First-principles data

compound; space group; case; method; Gibbs free energy relative to the stable Pourbaix phases at 1.23 V and pH 14 [eV atom⁻¹]; fraction of non-O, non-H atoms dissolved or released as gas at pH 14 and 1.23 V [%]; volume ratio of oxygen-containing solid products to the parent phase at pH 14 and 1.23 V
Na3CuFe2O6; No. 164; pH: 14; a Pourbaix diagram (r2SCAN+U, with tabulated energies of ions and oxides); 0.18; 67; 0.4